Ba2Ca(HPO4)2(H2PO4)2 (P21/c): calculated and measured properties

Volume
- calculated, DFT-r2SCAN: 11.76 Å³/atom
- experiment: 11.74 Å³/atom (293 K, diffraction)